Crystal, Symmetry, Case, Functional, Calculated E_gap [eV], experimental value
ordered Ga0.5Al1.5O3, "R3, no. 146", shear strain of +4.5% between the [11-20] and [1-100] directions, HSE06@PBE, 6.5, "Ga0.5Al1.5O3 (alloy, R-3c): band gap 7.88 eV (film, XPS energy-loss onset)"